Calculated properties

Calculations on a sheet of LiOH (P4/nmm) (2 layers) with DFT-LDA yield a VBM depth below vacuum of 5.11 eV. Calculations on a (100)-oriented orthorhombic HInO₂ surface (Pmn2₁) (8.1 Å thick) with PBE0@PBE yield a VBM depth below vacuum of 7.86 eV. With revPBE+D3(BJ), we obtain for a (101̄0) thin film of ClLi (~14 Å thick, outermost Cl replaced by Br) a VBM depth below vacuum of 6.50 eV. With r2SCAN meta-GGA, we obtain for the (11-20) surface of ScCu2GaO4 (P-3m1) (7.7 Å film) a VBM depth below vacuum of 4.32 eV. With DFT (PBEsol), we obtain for a (100)-oriented monoclinic ordered In₀.₄Ga₀.₆As surface (C2) (13.9 Å thick) a VBM depth below vacuum of 4.73 eV. Calculations on a two-dimensional (2D) nanosheet of InSe with DFT (PBE) yield a VBM depth below vacuum of 5.81 eV. With PBE+D3(BJ), we obtain for a (110)-oriented tetragonal ordered SrSe₀.₅S₀.₅ surface (P4/mmm) (9.3 Å thick) a VBM depth below vacuum of 4.51 eV. With AM05, we obtain for a (110)-oriented orthorhombic F₄Pt surface (Fdd2) (13.5 Å thick) a VBM depth below vacuum of 8.09 eV. With DFT (PBE), we obtain for a (010)-oriented orthorhombic LaO₄Ta surface (15.0 Å thick) a VBM depth below vacuum of 6.15 eV. With r2SCAN meta-GGA, we obtain for a (112̄0)-oriented trigonal AlAs₂Ga₂Sb surface (P3m1) (10.3 Å thick) a VBM depth below vacuum of 5.09 eV. With PBE+D3(BJ), we obtain for a two-dimensional (2D) nanosheet of monoclinic In₃SSe₂ (Cm) (1L) a VBM depth below vacuum of 6.09 eV. In the lab, CdF2 (Fm-3m) shows an ionisation energy of 11.7 eV (photoemission threshold, UPS). With DFT (PBEsol), we obtain for a (110)-oriented fluorite CdF₂ surface (Fm3̄m) (3.8 Å thick) a VBM depth below vacuum of 7.84 eV. Calculations on a sheet of GeSb2SeTe3 (Cm) (1 layer) with HSE06@PBE (remark: doubtful) yield a VBM depth below vacuum of 4.80 eV. Experiment gives Ge2SSe (alloy, Pnma) an ionisation energy of 5.6 eV (XPS). With HSE06@PBE, we obtain for a sheet of Ge2SSe (Pmc21) (2 layers) (remark: doubtful) a VBM depth below vacuum of 4.94 eV. In the lab, GeS (orthorhombic (GeS-type, Pnma)) shows an ionisation energy of 5.7 eV (photoemission). With vdW-DF, we obtain for a two-dimensional (2D) nanosheet of orthorhombic GeS (1L) a VBM depth below vacuum of 5.11 eV. With HSE06@PBE, we obtain for neutral antisite Sn on the Se sublattice in a sheet of ordered SnSe₀.₅S₁.₅ (36-atom supercell) (remark: doubtful) a VBM depth below vacuum of 5.94 eV.